Ta7Fe6 (R-3m) was studied in DFT-PBEsol, where its volume equals 14 Å³ per atom.
Sr2PdAg (P4/mmm) was studied in OFR2, where its density of states within about 0.2 eV of the Fermi level equals 0.499 states/eV per atom and its mean Fermi velocity equals 5.659 10⁵ m/s.
Within DFT-r2SCAN, VMnIr2 (P4/mmm) (remark: doubtful) is found to have a volume of 14 Å³ per atom.
Within PBEsol+SOC, Mo2Ag2NiAl3 (P4mm) is found to have a net magnetic moment of 0.1 μB per atom.
SnHfMoS6 (P3m1) (at 2 GPa) was studied in r²SCAN+rVV10, where its density of states within about 0.2 eV of the Fermi level equals 0.185 states/eV per atom.
ThRhAs (F-43m) was studied in DFT-PBEsol, where its formation energy equals -1.0 eV per atom.
TaVNi6 (Pmm2) was studied in SOGGA, where its density of states within about 0.2 eV of the Fermi level equals 0.759 states/eV per atom.
NaLiZnO2 (P3m1) (-3.6% uniaxial strain along [0001], other dimensions held) was studied in DFT-HSE06, where its theoretical smallest direct gap equals 3.532 eV, its hole mass (harmonic mean over directions) equals 1.114 m_e, its energy relative to the unstrained cell equals 6.488 meV/atom and its uniaxial stress, positive in tension equals -5.098 GPa.
Within HISS, MgTi4N5 (Immm) is found to have a volume of 9 Å³ per atom.
Nb2Ti2BiSb (I4mm) was studied in DFT-HSE06, where its density of states within about 0.2 eV of the Fermi level equals 0.574 states/eV per atom, its shear modulus (Hill average) equals 22.68 GPa, its Young's modulus (Hill average) equals 63.42 GPa, its elastic constant C11 equals 107.5 GPa, its elastic constant C12 equals 90.05 GPa and its elastic constant C13 equals 90.04 GPa.
VGaF3 (Pm-3m) (-2% biaxial strain in the (001) plane) was studied in DFT-HSE06, where its net magnetic moment equals 0.0 μB per atom.
Within DFT-HSE06, TiNb3Pd12 (P-3m1) is found to have a density of states within about 0.4 eV of the Fermi level of 0.598 states/eV per atom.
Within DFT-PBEsol, L12 Ag3In (+2.4% uniaxial strain along [111]) is found to have a volume of 18 Å³ per atom. When unstrained Ag3In (Pm-3m) is measured, the volume is 17.79 Å³/atom (diffraction).
Cd3Zn2Se3Te2 (Cm) was studied in Stillinger-Weber (force field), where its volume equals 28 Å³ per atom.
Within optB88-vdW, Ba4Cu2Au (P-1) (P-1 order) is found to have a density of states within about 0.4 eV of the Fermi level of 0.702 states/eV per atom.
K2Cu2STe (Amm2) was studied in PET-OMAD-S (machine-learned potential), where its volume equals 31 Å³ per atom.
Co2Pt3 (R-3m) was studied in PET-OMat-S (machine-learned potential), where its formation energy equals 0.0 eV per atom.
Ti3Mo4 (I4/mmm) was studied in HSEsol, where its density of states within about 0.2 eV of the Fermi level equals 0.737 states/eV per atom.
Within DFT-r2SCAN, Pd4Ag5 (Immm) is found to have a density of states within about 0.2 eV of the Fermi level of 0.369 states/eV per atom, a shear modulus (Hill average) of 43.24 GPa, a Young's modulus (Hill average) of 117.2 GPa, a Poisson's ratio (Hill average) of 0.356, a longitudinal speed of sound in a polycrystal of 4.179 km/s and a transverse speed of sound in a polycrystal of 1.978 km/s.
Within DFT-r2SCAN, EuNiSn3 (I4mm) (+1.6% biaxial strain in the (001) plane) is found to have a net magnetic moment of 1.4 μB per atom.
CdZn4Se3Te2 (Cm) was studied in Stillinger-Weber (force field) (remark: without LO-TO splitting), where its highest zone-center phonon frequency equals 321 cm⁻¹.
Within DFT-PBEsol, MgHgCdS3 (P3m1) (on the lattice of MgHgZnS3) (remark: doubtful) is found to have a mean electronic relative permittivity of 6.547 and a long-wavelength refractive index (mean over directions) of 2.559.
Within LAK, TiMoN (I41md) (+2% uniaxial strain along [110]) is found to have a density of states within about 0.2 eV of the Fermi level of 0.684 states/eV per atom.
GaBN2 (P-6m2) (at 3 GPa) was studied in HSE06+D3, where its theoretical band gap equals 2.3 eV.